NiAsO3 in P1 by r²SCAN+U → theoretical least direct gap 3.33 eV, theoretical band gap with spin-orbit coupling 3.14 eV
Eu3CdO in Pm-3m by DFT-r2SCAN → elongation of the equilibrium shape 1, flatness of the equilibrium shape 1, share of the equilibrium shape on its main form of face 46 %, mean surface energy of the equilibrium shape 0.674 J/m², formation energy of a 5 nm particle -1.232 eV per atom, sphericity of the equilibrium shape 0.95
Sc2Pt5Ga in Cmmm by DFT-r2SCAN → formation energy -1.12 eV/atom
BaCuScS3 in Cmcm by DFT-HSE06 → theoretical band gap 1.74 eV [measured: band gap = 2.06 eV (powder, diffuse reflection spectroscopy)]
Cs2NaVO4 in P21/m by DFT-r2SCAN → density 4.33 g/cm³, energy above competing phases -33 meV/atom, cohesive energy 4.69 eV/atom
RbAg2SbS4 in P3221 by G0W0 from r²SCAN (with r²SCAN's spin-orbit coupling added) → theoretical excess of the least direct gap over the band gap by G0W0 with spin-orbit coupling 0.12 eV
Sc2SbS in Pnma by r²SCAN+rVV10 → magnetic moment 0.00 μB/atom
NaErP2S6 in P-1 by DFT-r2SCAN → formation energy -1.08 eV/atom
(001)-oriented Ge2SiSe6 surface in I-42d by r²SCAN+rVV10 → surface energy 0.64 J/m2
Ca2SnO4 in Pbam by DFT-r2SCAN → density 4.79 g/cm³, energy above competing phases -28 meV/atom, cohesive energy 5.40 eV/atom
CrAl15Sb12As4 in R3m by r²SCAN+rVV10 → bulk modulus 60 GPa
(010)-oriented monoclinic NiWO4 surface by the study of adsorption in HSE06+D4 (starting from r²SCAN's structures) → adsorption energy of CO by HSE06+D4 -0.60 eV, adsorption energy of H2O by HSE06+D4 -0.98 eV, adsorption energy of CO less that of H2O by HSE06+D4 0.39 eV